DFT results

| formula | symmetry | case | theory | remark | result | measured |
|---|---|---|---|---|---|---|
| Ti2ZrMoC4 | C2/m | - | MACE-MPA-0 (machine-learned potential) | - | Hill shear modulus 179.4 GPa; E_VRH 442.9 GPa; Hill-averaged Poisson ratio 0.234; speed of sound (longitudinal, polycrystalline) 9.082 km s⁻¹; polycrystalline transverse sound velocity 5.350 km s⁻¹; Debye temperature ΘD from the average sound velocity 794.7 K | - |
| NiSnO2Cl2 | - | freestanding sheet, +1.5% uniaxial strain along the shortest lattice vector | PBE+U | - | highest spin moment of any atom 1.735 μB | - |
| PbTi2SnO6 | P4mm | -0.75% biaxial strain in the (110) plane | PET-OMAD-S (machine-learned potential) | - | volume 12.7 Å3/atom | - |
| 6H-GeC | P63mc | P63mc symmetry prior to optimization | DFT-r2SCAN | - | volume 11.9 Å3/atom | - |
| α-BeCl2 | Ibam | -1% isotropic strain within the (100) plane | r2SCAN+D3(BJ) | - | electron effective mass m* 0.61 m₀ | - |
| K2NiF4-type Ca2GeO4 | I4/mmm | - | rigid-ion Morse (force field) | - | volume 11.7 Å3/atom | Ca2GeO4 (Pnma): volume = 14.46 Å³/atom (295 K, diffraction) |
| Sr2Bi2O4BrCl | Amm2 | -2.25% biaxial strain in the (001) plane, other dimensions held | DFT-PBE | doubtful | electron effective mass m* 0.68 m₀ | - |
| CsCl-type VMn | - | +1.8% [001]/[110] shear strain | AM05 | doubtful | N(E) within ~0.2 eV of EF 0.365 states/eV per atom | - |
| PdNiGeSi | Pmn21 | +1% isotropic strain within the (100) plane | DFT-r2SCAN | - | N(E) within ~0.2 eV of EF 0.299 states/eV per atom; strain energy Es 0.897 meV/atom; average in-plane normal stress (+ tensile, − compressive) 1.128 GPa | - |
| Ru2Si5 | P4/mmm | - | DFT-PBE | - | N(E) within ~0.4 eV of EF 0.289 states/eV per atom | - |
| KRbCd2F6 | Fm-3m | on the lattice of KRbMn2F6 | DFT-PBEsol | - | computed bandgap 3.01 eV | - |
| ordered Mg0.25Zn0.75O | P3m1 | (0001) plane strained biaxially by +2%, remaining dimensions unchanged | DFT-PBEsol | - | strain energy Es 8.681 meV/atom; average in-plane normal stress (+ tensile, − compressive) 5.917 GPa | - |